Simulation summary

Calculations on VSi3C4 in R3m with SevenNet-l3i5 (machine-learned potential) yield a bulk elastic modulus of 203 GPa.

When Ca3GeO (Imma) is measured, the band gap is 0.8 eV (powder, diffuse reflectance). Calculations on Ca$_3$GeO in Imma, no. 74 with r²SCAN50 yield a calculated direct gap E$_g$,dir of 2.428 eV.

With DFT-PBEsol, we obtain for CrIr in P4/mmm a near-Fermi-level density of states (DOS, window half-width ≈ 0.2 eV) of 0.933 states/eV per atom, a Fermi-surface average of v$_F$ of 4.251 10⁵ m/s, a Voigt–Reuss–Hill shear modulus of 195.1 GPa, an E$_{VRH}$ of 491.0 GPa, an elastic stiffness c11 of 704.0 GPa and an elastic stiffness c12 of 83.27 GPa.

With DFT (LDA), we obtain for RhO2 in R-3m (on the lattice of CoO2) a magnetic moment of 0.12 μB/atom.

With DFT-r2SCAN, we obtain for Hf3TiRh4Si4 in Cm a calculated density of 10.00 g/cm³, an average distance from each atom to its closest neighbor of 2.515 angstrom, a lattice parameter a of 12.87 angstrom, a b-axis length of 7.757 angstrom, a c lattice constant of 9.780 angstrom and a β (conventional cell) of 131.2 °.

With r²SCAN+D3(BJ)-ATM, we obtain for C11H24Cl6Ga2Te2 in P-1 (remark: doubtful: the cell isn't fully relaxed) an E$_f$ of -0.39 eV atom⁻¹.

With HSE06+D3(BJ), we obtain for C$_7$H$_5$BrO$_2$ in P2$_1$, no. 4 (remark: doubtful: it includes the strain energy of another functional's geometry) an E$_f$ of -0.21 eV atom⁻¹.

Calculations on CoMnS$_2$ in P-4m2, no. 115 with rMGGAC yield a calculated band gap E$_g$ of 0.00 eV.

With DFT-HSE06, we obtain for NbMoAl6 in P4/mmm (-1.5% uniaxial strain along [001]) a cell volume per atom of 15.1 Å³ per atom.

With DFT-HSE06, we obtain for PbCs$_2$Br$_4$ in C2/m, no. 12 (at the lattice parameters of Rb$_2$PbBr$_4$) a calculated direct gap E$_g$,dir of 3.999 eV.

Calculations on GaMo$_3$C$_2$ in P6$_3$/mmc, no. 194 with DFT-r2SCAN yield a cell volume per atom of 12.4 Å³ per atom.

Calculations on AuAlMn$_2$ in P4/mmm, no. 123 with v2-sregTM yield a near-Fermi-level density of states (DOS, window half-width ≈ 0.2 eV) of 0.661 states/eV per atom, a Fermi-surface average of v$_F$ of 2.879 10⁵ m/s, a degree of spin polarisation around E$_F$ of -57.16 % and a largest atomic spin magnetic moment of 2.971 Bohr magnetons.